Simulation summary

We ran PBEsol on B2Ru2Tb (I4/mmm) (cell parameters taken from TbFe2B2) and found that its calculated band gap is 0.00 eV. When K2NaLiSSe (Pmm2) (+1% biaxial strain in the (100) plane) is calculated with v2-sregTM, the calculated band gap is 2.65 eV. We ran PBE0 on CaLi2Rb2Se4Zn (C222) (shear strain of +2.25% between the [010] and [001] directions) and found that its calculated band gap is 3.71 eV. When Ba2CaGeTe4 (P2/m) (cell parameters taken from Ba2CaSnTe4) is calculated with HSE06, the calculated band gap is 2.27 eV. We ran HSE06 on GeHfO3 (P21/m) and found that its calculated band gap is 3.50 eV. We ran DD-RSH-CAM on Cs2AuAs (Cmcm) and found that its calculated band gap is 1.82 eV. We ran HSE06 on zinc-blende gallium(III) nitride (biaxially strained by -3% in the (110) plane) and found that its calculated band gap is 3.13 eV. As measured, unstrained GaN (F-43m) has a band gap of 3.28 eV. We ran GW (G₀W₀@HSE06) on scheelite lanthanum niobate (uniaxial strain ∥ [001]: +3%) and found that its calculated band gap is 6.57 eV. Experimentally, unstrained LaNbO4 (monoclinic fergusonite, C2/c) has a band gap of 4.35 eV (powder, UV-vis diffuse reflectance).